First-principles data

Calculations on NaBe4As3 (space group P4/mmm) with r2SCAN+SOC yield a hole mass (harmonic mean over directions) of 0.283 m_e. Calculations on monoclinic GaAlBSb$_{3}$ (space group #8) with r2SCAN (remark: doubtful: the gap is so narrow that the bands may be inverted) yield a hole mass (harmonic mean over directions) of 0.125 m_e. Calculations on ScGa3Al3N7 (space group Cm) (-1.5% uniaxial strain along [010]) with r2SCAN yield a hole mass (harmonic mean over directions) of 0.994 m_e, an energy relative to the unstrained cell of 2.481 meV/atom and a uniaxial stress, positive in tension of -4.508 GPa. With rVV10, we obtain for monoclinic C$_{2}$H$_{7}$NS (space group #9) (under 1.5 GPa pressure) a hole mass (harmonic mean over directions) of 1.170 m_e. Calculations on InGa3Al4N8 (space group P3m1) (+2.25% uniaxial strain along [0001]) with EV93 yield a hole mass (harmonic mean over directions) of 0.807 m_e. With SCAN, we obtain for cubic CaHfPb$_{2}$O$_{6}$ (space group #216) (remark: doubtful) a hole mass (harmonic mean over directions) of 1.494 m_e. With PBEsol, we obtain for tetragonal SrSnO$_{3}$ (under biaxial strain of -1.5% in the (001) plane) (remark: doubtful) a hole mass (harmonic mean over directions) of 2.214 m_e. With r2SCAN+D3(BJ), we obtain for 3R-MoS2 (space group R3m) a hole mass (harmonic mean over directions) of 0.707 m_e. Measurements on MoS2 (2H, P63/mmc) find a hole mass of 0.8 m_e (in the basal plane, 20 K, ARPES). Calculations on triclinic C$_{3}$H$_{6}$N$_{10}$O$_{3}$ (space group #1) with r2SCAN+rVV10 yield a hole mass (harmonic mean over directions) of 1.859 m_e. Calculations on RbCdBiBr6 (space group P312) with WC (remark: doubtful: it relaxed to a cell whose proportions differ from the given one's by over 8%) yield a hole mass (harmonic mean over directions) of 2.144 m_e, a shear modulus (Hill average) of 4.53 GPa and an elastic constant C44 of 4.75 GPa. Calculations on triclinic C$_{20}$H$_{16}$ (space group #2) (under 3 GPa pressure) with r2SCAN+D3(BJ) (remark: doubtful: the cell isn't fully relaxed) yield a hole mass (harmonic mean over directions) of 2.593 m_e. Calculations on rhombohedral ordered In$_{0.2}$Ga$_{0.2}$Al$_{0.6}$P (space group #160) with LDA yield a hole mass (harmonic mean over directions) of 0.308 m_e. With mBJ, we obtain for cubic Sr$_{3}$WO$_{6}$ (space group #225) (in the unit cell of Ba$_{3}$WO$_{6}$) (remark: doubtful) a hole mass (harmonic mean over directions) of 2.622 m_e. With HSE06, we obtain for rhombohedral CaBi$_{2}$TiO$_{6}$ (space group #146) (under 16 GPa pressure) (remark: doubtful) a hole mass (harmonic mean over directions) of 0.956 m_e. Calculations on orthorhombic V$_{2}$MoO$_{8}$ (space group #35) (under biaxial strain of +2% in the (010) plane) with PBEsol yield a hole mass (harmonic mean over directions) of 1.990 m_e, an energy relative to the unstrained cell of 5.288 meV/atom and a mean in-plane stress, positive in tension of 3.442 GPa. With MS-PBEl, we obtain for tetragonal Sr$_{2}$Ca$_{2}$Sb$_{2}$S (space group #139) (applied [001]–[110] shear of +2.25%) a hole mass (harmonic mean over directions) of 0.382 m_e, an energy relative to the unstrained cell of 1.006 meV/atom and a shear stress of 0.421 GPa. Calculations on monoclinic WTeO$_{6}$ (space group #10) with PBEsol (remark: doubtful) yield a hole mass (harmonic mean over directions) of 1.613 m_e. With HISS, we obtain for monoclinic SnF$_{4}$ (space group #15) (under 4 GPa pressure) (remark: doubtful) a hole mass (harmonic mean over directions) of 2.487 m_e. With HLE17, we obtain for orthorhombic C$_{13}$H$_{16}$Ru (space group #19) (under 4 GPa pressure) (remark: doubtful) a hole mass (harmonic mean over directions) of 8.041 m_e. Calculations on monoclinic benzene (C$_{6}$H$_{6}$) (under 1 GPa pressure) with LDA (remark: doubtful) yield a hole mass (harmonic mean over directions) of 1.959 m_e. Calculations on Al2Te2ClBr (space group Cm) with MS-PBEl yield a hole mass (harmonic mean over directions) of 0.507 m_e. With PBEsol, we obtain for rhombohedral ScGe$_{3}$O$_{6}$H$_{3}$ (space group #160) a hole mass (harmonic mean over directions) of 3.534 m_e. Calculations on LaY3Ge2Mo2O16 (space group C2) (+3% biaxial strain in the (010) plane) with r2SCAN (remark: doubtful) yield a hole mass (harmonic mean over directions) of 5.520 m_e. Calculations on monoclinic C$_{10}$H$_{8}$As$_{3}$O$_{6}$Ta (space group #5) with r2SCAN+D3(BJ)-ATM (remark: doubtful) yield a hole mass (harmonic mean over directions) of 5.300 m_e.